Relaxed structures from a DFT study of Ga on W's site in WSe2 (P63/mmc)

They can include metastable forms and reference structures, such as a clean host or a free molecule. Learned potentials proposed many of the starting structures, and made any amorphous part.

A periodic cell (GaSe36W17, charge +1), relaxed in DD-RSH-CAM:
54
Lattice="9.9001 0 0 4.95 8.5737 0 0 0 13.1509" pbc="T T T"
Se 8.299 6.699 1.528
Se 4.975 0.927 1.559
Se 4.962 6.69 1.648
Se 11.54 6.71 1.555
Se 1.74 0.886 1.656
Se 8.22 0.93 1.668
Se 3.266 3.792 1.669
Se 6.633 3.807 1.655
Se 9.893 3.93 1.658
W 3.445 1.838 3.288
W 6.497 1.866 3.289
Ga 9.959 1.949 3.289
W 4.955 4.765 3.288
W 8.197 4.937 3.29
W 11.572 4.931 3.286
W 6.713 7.489 3.285
W 13.122 7.539 3.291
W 9.909 7.627 3.288
Se 1.738 0.888 4.915
Se 8.216 0.928 4.915
Se 3.265 3.791 4.906
Se 6.632 3.807 4.923
Se 9.892 3.929 4.917
Se 4.964 6.69 4.928
Se 4.974 0.925 5.018
Se 8.297 6.701 5.047
Se 11.537 6.705 5.022
Se 3.31 1.911 8.207
Se 6.612 1.911 8.207
Se 9.911 1.911 8.206
Se 4.959 4.768 8.207
Se 8.26 4.767 8.208
Se 11.561 4.767 8.207
Se 6.608 7.628 8.21
Se 9.912 7.63 8.214
Se 13.212 7.628 8.208
W 1.666 0.965 9.862
W 4.967 0.969 9.862
W 8.269 0.965 9.861
W 3.316 3.821 9.861
W 6.615 3.821 9.861
W 9.917 3.821 9.86
W 4.966 6.678 9.861
W 8.264 6.679 9.861
W 11.571 6.678 9.861
Se 3.31 1.912 11.516
Se 6.612 1.911 11.515
Se 9.911 1.912 11.517
Se 4.96 4.767 11.515
Se 8.26 4.766 11.513
Se 11.561 4.768 11.515
Se 6.609 7.627 11.514
Se 9.914 7.627 11.508
Se 13.212 7.628 11.515

A periodic cell (GaSe36W17, charge -1, net moment 2 μB), relaxed in DD-RSH-CAM:
54
Lattice="9.9001 0 0 4.95 8.5737 0 0 0 13.1509" pbc="T T T"
Se 4.964 0.928 1.563
Se 6.611 3.812 1.65
Se 4.954 6.673 1.648
Se 8.283 6.694 1.573
Se 11.534 6.701 1.567
Se 1.711 0.899 1.661
Se 8.212 0.93 1.676
Se 3.266 3.792 1.666
Se 9.886 3.902 1.658
W 3.418 1.845 3.285
W 6.488 1.879 3.284
Ga 9.95 1.95 3.287
W 4.942 4.756 3.284
W 8.212 4.884 3.284
W 11.558 4.897 3.284
W 6.677 7.527 3.285
W 13.129 7.536 3.285
W 9.909 7.631 3.284
Se 1.713 0.897 4.909
Se 8.212 0.929 4.894
Se 3.265 3.793 4.903
Se 6.612 3.811 4.918
Se 9.886 3.902 4.912
Se 4.955 6.672 4.923
Se 4.966 0.927 5.006
Se 8.283 6.693 4.996
Se 11.534 6.7 5.002
Se 3.297 1.903 8.205
Se 6.601 1.903 8.205
Se 9.898 1.904 8.205
Se 4.947 4.761 8.207
Se 8.249 4.76 8.206
Se 11.547 4.76 8.205
Se 6.596 7.621 8.207
Se 9.899 7.622 8.212
Se 13.199 7.623 8.204
W 1.653 0.956 9.859
W 4.953 0.96 9.86
W 8.254 0.956 9.859
W 3.301 3.812 9.859
W 6.603 3.812 9.859
W 9.903 3.814 9.859
W 4.952 6.671 9.859
W 8.25 6.67 9.859
W 11.557 6.67 9.859
Se 3.296 1.903 11.514
Se 6.602 1.903 11.515
Se 9.899 1.904 11.514
Se 4.947 4.761 11.512
Se 8.248 4.76 11.512
Se 11.548 4.761 11.513
Se 6.597 7.621 11.513
Se 9.901 7.619 11.507
Se 13.199 7.622 11.514

A periodic cell (GaSe36W17, charge -2, net moment 1 μB), relaxed in DD-RSH-CAM:
54
Lattice="9.9001 0 0 4.95 8.5737 0 0 0 13.1509" pbc="T T T"
Se 4.957 0.939 1.594
Se 3.289 3.816 1.644
Se 6.596 3.826 1.633
Se 8.289 6.673 1.574
Se 11.529 6.675 1.571
Se 1.712 0.902 1.656
Se 8.21 0.928 1.677
Se 9.882 3.867 1.658
Se 4.957 6.698 1.657
W 3.388 1.897 3.285
W 6.505 1.915 3.283
Ga 9.964 1.945 3.288
W 4.946 4.771 3.284
W 8.201 4.855 3.283
W 11.568 4.86 3.284
W 6.713 7.54 3.286
W 13.103 7.541 3.285
W 9.903 7.6 3.284
Se 1.716 0.899 4.918
Se 8.21 0.927 4.891
Se 3.289 3.816 4.924
Se 6.596 3.825 4.933
Se 9.882 3.866 4.911
Se 4.957 6.696 4.914
Se 4.958 0.938 4.974
Se 8.29 6.671 4.994
Se 11.529 6.674 4.998
Se 3.297 1.904 8.2
Se 6.6 1.903 8.2
Se 9.898 1.904 8.2
Se 4.947 4.762 8.201
Se 8.248 4.76 8.201
Se 11.547 4.76 8.2
Se 6.596 7.62 8.201
Se 9.899 7.622 8.207
Se 13.198 7.623 8.199
W 1.654 0.955 9.859
W 4.953 0.961 9.86
W 8.253 0.956 9.859
W 3.301 3.813 9.859
W 6.603 3.812 9.859
W 9.903 3.814 9.86
W 4.952 6.673 9.859
W 8.25 6.67 9.859
W 11.557 6.669 9.859
Se 3.296 1.903 11.519
Se 6.601 1.903 11.52
Se 9.899 1.903 11.518
Se 4.947 4.761 11.517
Se 8.247 4.759 11.517
Se 11.547 4.76 11.518
Se 6.597 7.621 11.517
Se 9.9 7.62 11.512
Se 13.198 7.623 11.519

A periodic cell (GaSe36W17, charge -3), relaxed in DD-RSH-CAM:
54
Lattice="9.9001 0 0 4.95 8.5737 0 0 0 13.1509" pbc="T T T"
Se 4.966 0.938 1.561
Se 6.602 3.822 1.64
Se 4.959 6.66 1.642
Se 8.275 6.691 1.604
Se 11.544 6.7 1.57
Se 1.693 0.914 1.665
Se 8.221 0.936 1.677
Se 3.274 3.798 1.655
Se 9.89 3.886 1.653
W 3.409 1.852 3.286
W 6.485 1.895 3.283
Ga 9.941 1.942 3.285
W 4.942 4.756 3.284
W 8.226 4.85 3.281
W 11.554 4.881 3.283
W 13.143 7.527 3.287
W 6.653 7.551 3.288
W 9.915 7.636 3.284
Se 1.7 0.909 4.912
Se 8.223 0.933 4.892
Se 3.273 3.799 4.913
Se 6.605 3.822 4.923
Se 9.889 3.878 4.908
Se 4.958 6.657 4.933
Se 4.968 0.937 5.008
Se 8.277 6.688 4.965
Se 11.542 6.697 4.999
Se 3.297 1.903 8.197
Se 6.603 1.901 8.197
Se 9.899 1.906 8.199
Se 4.948 4.761 8.197
Se 8.248 4.761 8.199
Se 11.548 4.761 8.198
Se 6.596 7.618 8.198
Se 9.9 7.621 8.205
Se 13.199 7.623 8.195
W 1.655 0.953 9.858
W 4.954 0.962 9.86
W 8.253 0.956 9.859
W 3.301 3.812 9.859
W 6.603 3.81 9.859
W 9.902 3.818 9.861
W 4.951 6.672 9.859
W 8.249 6.67 9.86
W 11.559 6.67 9.859
Se 3.296 1.903 11.522
Se 6.602 1.902 11.524
Se 9.9 1.904 11.519
Se 4.948 4.761 11.521
Se 8.245 4.761 11.52
Se 11.549 4.762 11.521
Se 6.597 7.621 11.52
Se 9.9 7.621 11.514
Se 13.199 7.625 11.522

A periodic cell (GaSe36W17, charge -1), relaxed in DD-RSH-CAM:
54
Lattice="9.9001 0 0 4.95 8.5737 0 0 0 13.1509" pbc="T T T"
Se 8.299 6.67 1.546
Se 4.939 0.943 1.617
Se 3.307 3.832 1.634
Se 6.607 3.825 1.632
Se 11.52 6.66 1.57
Se 1.717 0.885 1.659
Se 8.186 0.909 1.67
Se 9.88 3.864 1.669
Se 4.959 6.723 1.655
W 3.365 1.936 3.284
W 6.509 1.92 3.284
Ga 9.951 1.928 3.29
W 4.961 4.791 3.284
W 11.587 4.847 3.284
W 8.201 4.886 3.284
W 6.741 7.512 3.284
W 13.089 7.532 3.283
W 9.893 7.58 3.283
Se 1.721 0.881 4.912
Se 8.184 0.907 4.899
Se 3.307 3.832 4.934
Se 6.607 3.824 4.935
Se 9.881 3.868 4.904
Se 4.959 6.723 4.914
Se 4.94 0.942 4.95
Se 8.3 6.67 5.021
Se 11.521 6.66 4.997
Se 3.297 1.905 8.202
Se 6.599 1.903 8.202
Se 9.898 1.903 8.201
Se 4.948 4.763 8.204
Se 8.249 4.76 8.204
Se 11.547 4.76 8.202
Se 6.597 7.621 8.205
Se 9.899 7.624 8.209
Se 13.198 7.622 8.203
W 1.654 0.957 9.86
W 4.953 0.962 9.86
W 8.253 0.957 9.859
W 3.301 3.813 9.86
W 6.603 3.813 9.86
W 9.903 3.813 9.859
W 4.953 6.673 9.86
W 8.252 6.67 9.86
W 11.557 6.67 9.859
Se 3.296 1.905 11.518
Se 6.6 1.903 11.518
Se 9.898 1.903 11.517
Se 4.948 4.762 11.515
Se 8.248 4.759 11.515
Se 11.547 4.76 11.516
Se 6.598 7.621 11.515
Se 9.9 7.621 11.511
Se 13.198 7.622 11.517

A periodic cell (GaSe36W17, net moment 3 μB), relaxed in DD-RSH-CAM with forces of up to 0.10 eV/Å left:
54
Lattice="9.9001 0 0 4.95 8.5737 0 0 0 13.1509" pbc="T T T"
Se 1.704 0.9 1.632
Se 4.969 0.939 1.588
Se 6.606 3.809 1.645
Se 9.882 3.887 1.64
Se 4.951 6.669 1.639
Se 8.275 6.686 1.589
Se 11.541 6.692 1.588
Se 8.233 0.936 1.656
Se 3.275 3.8 1.652
W 3.379 1.855 3.28
W 6.522 1.881 3.288
Ga 9.952 1.946 3.287
W 4.94 4.755 3.284
W 8.229 4.855 3.287
W 11.545 4.86 3.287
W 6.662 7.556 3.281
W 9.909 7.63 3.284
W 13.144 7.563 3.282
Se 1.696 0.902 4.925
Se 8.227 0.94 4.917
Se 3.275 3.796 4.915
Se 6.605 3.811 4.928
Se 9.883 3.895 4.939
Se 4.951 6.671 4.926
Se 4.96 0.938 4.98
Se 8.273 6.689 4.979
Se 11.545 6.697 4.981
Se 3.297 1.903 8.205
Se 6.599 1.902 8.204
Se 9.898 1.904 8.204
Se 4.946 4.761 8.206
Se 8.248 4.761 8.205
Se 11.547 4.76 8.204
Se 6.596 7.62 8.206
Se 9.898 7.62 8.209
Se 13.199 7.621 8.205
W 1.654 0.956 9.86
W 4.954 0.96 9.86
W 8.255 0.957 9.859
W 3.302 3.813 9.859
W 6.604 3.813 9.858
W 9.904 3.815 9.859
W 4.953 6.672 9.86
W 8.252 6.671 9.859
W 11.557 6.671 9.859
Se 3.296 1.903 11.515
Se 6.6 1.904 11.514
Se 9.898 1.904 11.514
Se 4.947 4.76 11.513
Se 8.247 4.76 11.513
Se 11.547 4.761 11.514
Se 6.597 7.62 11.514
Se 9.899 7.619 11.51
Se 13.198 7.621 11.514

A periodic cell (GaSe36W17, net moment 1 μB), relaxed in DD-RSH-CAM:
54
Lattice="9.9001 0 0 4.95 8.5737 0 0 0 13.1509" pbc="T T T"
Se 8.292 6.686 1.538
Se 4.956 0.932 1.584
Se 6.611 3.811 1.646
Se 4.956 6.695 1.64
Se 11.527 6.691 1.566
Se 1.722 0.88 1.652
Se 8.205 0.92 1.667
Se 3.277 3.803 1.658
Se 9.881 3.898 1.662
W 3.4 1.87 3.283
W 6.504 1.887 3.285
Ga 9.944 1.934 3.287
W 4.95 4.783 3.284
W 8.198 4.912 3.286
W 11.56 4.894 3.285
W 6.706 7.489 3.282
W 13.119 7.533 3.284
W 9.895 7.614 3.284
Se 1.72 0.881 4.91
Se 8.204 0.919 4.904
Se 3.278 3.802 4.91
Se 6.611 3.81 4.923
Se 9.881 3.902 4.913
Se 4.957 6.695 4.928
Se 4.955 0.931 4.983
Se 8.29 6.689 5.03
Se 11.528 6.69 5.002
Se 3.297 1.905 8.205
Se 6.599 1.904 8.205
Se 9.899 1.904 8.203
Se 4.947 4.761 8.206
Se 8.248 4.76 8.206
Se 11.548 4.76 8.204
Se 6.596 7.621 8.207
Se 9.899 7.623 8.212
Se 13.199 7.622 8.205
W 1.653 0.957 9.86
W 4.954 0.961 9.86
W 8.255 0.957 9.86
W 3.302 3.813 9.86
W 6.603 3.813 9.86
W 9.904 3.813 9.859
W 4.953 6.671 9.86
W 8.251 6.67 9.86
W 11.557 6.67 9.859
Se 3.297 1.904 11.515
Se 6.6 1.903 11.515
Se 9.899 1.904 11.516
Se 4.947 4.76 11.514
Se 8.248 4.759 11.512
Se 11.548 4.76 11.514
Se 6.597 7.62 11.513
Se 9.9 7.62 11.508
Se 13.199 7.621 11.514
